DFT results

Calculations on IrNa₄O₆Ru (space group C2) (uniaxial strain ε = +0.5% along [100]) with DFT-PBEsol yield a largest local magnetic moment (spin contribution) of 1.498 Bohr magnetons, an E_strain of 0.108 meV atom⁻¹ and an applied uniaxial stress (σ > 0 for tension) of 0.795 GPa.
Calculations on GePt₈Si₇ (space group Pm) ([100], [001] shear strain component = +4.5%) with DFT-r2SCAN yield a near-Fermi-level density of states (DOS, window half-width ≈ 0.4 eV) of 0.240 states/eV per atom.
With DFT-PBEsol, we obtain for Al₂Se₃ (space group R3) an atomic volume of 24.3 A^3/atom. In the lab, Al2Se3 (Cc) shows a volume of 24.63 Å³/atom (diffraction).
Calculations on GaInS₂ (space group P-6m2) (uniaxial strain ε = -2.4% along [0001]) with PBE+D3(BJ) yield a theoretical min. direct gap of 0.846 eV.
Calculations on Hf₂O₉Pb₃Sn (space group P4/mmm) with DFT-r2SCAN yield a crystallographic density Dx of 9.922 g cm⁻³, an average nearest-neighbour interatomic distance of 2.216 Å, a lattice parameter along the a axis of 4.114 Å, a unit-cell edge length c of 12.28 Å and a ⟨d⟩ from the Sn site to its 6 NNs of 2.046 Å.
Calculations on Al₂MnNi₃ (space group P4/mmm) with DFT-PBEsol yield a lowest Γ-point phonon frequency excluding acoustic modes (imaginary reported as negative) of 140.8 cm^-1.
Calculations on melilite-type Ba₂CoO₇Si₂ ([110], [001] shear strain component = +4.5%) with PET-OMat-S (machine-learned potential) yield an E_strain of 3.963 meV atom⁻¹ and a shear stress τ of 1.766 GPa.
With DFT-PBE, we obtain for MgO₈Ta₂Zr (space group Cm) ((001) biaxial strain, ε = +1%) a theoretical band-gap energy of 3.14 eV.
Calculations on bcc Fe with DFT-r2SCAN yield a near-Fermi-level density of states (DOS, window half-width ≈ 0.2 eV) of 0.737 states/eV per atom, an average electron speed at the Fermi level of 4.465 10⁵ m/s, a spin polarisation in the vicinity of the Fermi level of -66.54 %, a G_VRH of 66.54 GPa, a Young's modulus (Voigt–Reuss–Hill average) of 176.0 GPa and a C11 of 215.7 GPa. In experiments on it, the shear modulus is 80 GPa (α, 298 K), the Young's modulus is 210 GPa (welded) and the C11 is 237 GPa (α, single crystal).
Calculations on STi (space group P-6m2) (uniaxial strain ε = +2% along [0001]) with GFN1-xTB (tight binding) yield a near-Fermi-level density of states (DOS, window half-width ≈ 0.2 eV) of 1.936 states/eV per atom, an average electron speed at the Fermi level of 0.640 10⁵ m/s, an E_strain of 1.914 meV atom⁻¹ and an applied uniaxial stress (σ > 0 for tension) of 2.554 GPa.
With DFT-PBE, we obtain for Mg₆SSe₄Te (space group P3m1) a crystallographic density Dx of 3.138 g cm⁻³, an average nearest-neighbour interatomic distance of 2.584 Å, a lattice parameter along the a axis of 4.280 Å, a unit-cell edge length c of 20.73 Å and a ⟨d⟩ from the Mg site to its 4 NNs of 2.614 Å.
With r²SCAN+D3(BJ), we obtain for B₂InN₂Sb (space group P3m1) an atomic volume of 12.0 A^3/atom.
With DFT-PBE, we obtain for O₈PbRu₃ (space group Cmmm) ((001) biaxial strain, ε = -1.5%) a near-Fermi-level density of states (DOS, window half-width ≈ 0.4 eV) of 0.596 states/eV per atom, an E_strain of 4.387 meV atom⁻¹ and a half-trace of the in-plane stress tensor (compression negative) of -3.946 GPa.
Calculations on CaO₄Zn₃ (space group Amm2) with DFT-PBEsol (remark: doubtful: it relaxed to a cell whose proportions differ from the given one's by over 8%) yield a CBM effective mass of 0.20 m0.
With MACE-MPA-0 (machine-learned potential), we obtain for CsPt₂S₃ (space group R-3m) a C44 of 8.49 GPa, a νH of 0.300, a longitudinal sound velocity vl (polycrystalline) of 2.980 km s⁻¹, a transverse elastic wave velocity in the polycrystal of 1.593 km s⁻¹ and an elastic-constant Debye temperature TD of 175.2 K.
Calculations on H-phase CSTi₂ (at a pressure of 8 GPa) with DFT-PBE yield a lattice parameter along the a axis of 3.158 Å, a unit-cell edge length c of 11.12 Å, a crystallographic density Dx of 4.832 g cm⁻³, an average nearest-neighbour interatomic distance of 2.220 Å, a shortest S–neighbor distance in the first coordination shell of 2.472 Å and a largest S–ligand distance in the first coordination shell of 2.472 Å. When CSTi2 (CSTi2 type, P63/mmc) at ambient pressure is measured, the density is 4.644 g/cm³ (298 K, theoretical density). When CSTi2 (MAX phase, P63/mmc) at ambient pressure is measured, a = 3.21, c = 11.22 Å.
Calculations on Se₃TeW₂ (space group P2₁/m) with HSEsol yield a theoretical band-gap energy of 1.13 eV.
With DFT-PBE, we obtain for Mg2SnS4 (space group Pnma) (+1.2% uniaxial strain along [010]) a lattice parameter along the a axis of 13.04 Å, a cell length b of 7.685 Å, a unit-cell edge length c of 6.259 Å, a crystallographic density Dx of 3.129 g cm⁻³, an average nearest-neighbour interatomic distance of 2.457 Å and a shortest Sn–neighbor distance in the first coordination shell of 2.390 Å. In experiments on Mg2SnS4 (Pnma), a = 12.967, b = 7.511, c = 6.226 Å (single crystal, 296 K, single-crystal X-ray diffraction, on the paper's own axes). In experiments on unstrained Mg2SnS4 (orthorhombic, Pnma), the density is 3.237 g/cm³ (single crystal, calculated from X-ray cell).
With PET-OMat-S (machine-learned potential), we obtain for C₂GeSi₃ (space group Pm) an atomic volume of 13.5 A^3/atom.
Calculations on cubic O₃SrTi (space group Pm-3m) with HSEsol yield a theoretical min. direct gap of 3.579 eV. When it is measured, the smallest direct gap is 3.75 eV (cubic perovskite).
Calculations on FH₆NaO₆Te (space group R3) with DFT-PBE yield a CBM effective mass of 0.73 m0.
Calculations on In2Ga2AsBi3 (space group R3m) (on the lattice of In2Ga2AsSb3) with DFT-PBE yield an average nearest-neighbour interatomic distance of 2.688 Å and a ⟨d⟩ from the Bi site to its 4 NNs of 2.763 Å.
With DFT-PBEsol, we obtain for VNbO4 (space group Cmmm) a near-Fermi-level density of states (DOS, window half-width ≈ 0.2 eV) of 0.564 states/eV per atom, a spin polarisation in the vicinity of the Fermi level of 82.63 % and a largest local magnetic moment (spin contribution) of 1.482 Bohr magnetons.
With DFT-r2SCAN, we obtain for a free-standing 2D crystal of Bi₂SeTe₂ (uniaxial strain of +2% in the sheet plane, transverse to the shortest primitive vector) a mh* (harmonic average over directions) of 0.558 m0.